Calculated properties

r2SCAN gives Hf$_{3}$HgB$_{4}$Bi (space group P3m1) a mean specific surface energy of the Wulff polyhedron of 0.50 J/m^2, an area fraction of the dominant facet family in the Wulff shape of 80 %, a Wulff shape flatness of 7.21, a Wulff shape elongation of 1, a sphericity of the Wulff shape of 0.51 and a formation energy of a 5 nm nanoparticle of -0.579 eV atom⁻¹. r2SCAN+rVV10 predicts that the (01-18) surface of AgTaO3 (space group R-3c) has a surface energy of 1.28 J/m^2. r2SCAN gives AlFe$_{3}$Sb (space group I4/m) a calculated energy band gap of 0.00 eV. HSE06+D3 predicts that MnZnTe$_{2}$ (space group R3m) has a calculated E$_{g}$^dir of 2.35 eV, a calculated band gap with SOC of 2.24 eV and a crystal density of 5.37 g cm⁻³. Measurements on MnZnTe2 (alloy, F-43m) find an optical gap of 2.0 eV (UV-vis-NIR absorption edge). r2SCAN predicts that TiAlLaBaO$_{6}$ (space group R3) has a net magnetization of 0.00 μ_B/atom. r2SCAN+rVV10 gives a (100) slab of beta-SnCsI$_{3}$ a surface energy of 0.15 J/m^2. r2SCAN predicts that a (0001) slab of InLa$_{3}$O$_{6}$ (space group R-3) (remark: perhaps lowered by a distortion) has a surface energy of 1.03 J/m^2. r2SCAN+rVV10 gives Na2BiInS4 (space group P2/c) a cell volume per atom of 22.1 A^3/atom. r2SCAN predicts that ScRu2 (space group Fd-3m) has a shear modulus of 44 GPa and a Young modulus of 122 GPa. G₀W₀@r2SCAN gives SrTl$_{2}$Te$_{2}$ (space group R-3m) (start: r²SCAN) a min. E$_{g}$^dir (G0W0, r2SCAN start) of 2.34 eV and a difference between the direct and fundamental band gaps (G0W0 from r2SCAN) of 0.41 eV. DD-RSH-CAM with spin-orbit coupling gives Ga$_{2}$S$_{3}$ (space group Imm2) a calculated E$_{g}$^dir − E$_{g}$ (DD-RSH-CAM) of 0.13 eV. r2SCAN predicts that the (13-1) surface of MnAlSi (space group C2/c) (no spin) has a surface energy of 2.01 J/m^2. r2SCAN predicts that Pd$_{4}$CoB (space group I4/m) has a calculated energy band gap of 0.00 eV. r2SCAN, without spin-orbit coupling, at 300 K gives AgY$_{2}$KO$_{4}$ (space group P-3m1) an electron DOS mass of 1.10 m₀ and a hole density-of-states effective mass of 8.45 m₀. r2SCAN predicts that Si$_{9}$O$_{17}$ (space group P3$_{1}$) has a net magnetization of 0.00 μ_B/atom. r2SCAN gives Ti$_{2}$Rb$_{2}$O$_{5}$ (space group Cmce) a cell volume per atom of 21.5 A^3/atom.